According to optB86b-vdW, YCo3B2 in P6/mmm has a length of lattice vector a of 4.966 Å and a lattice parameter c of 3.017 Å. As measured, it has a = 5.032, c = 3.025 Å (X-ray diffraction).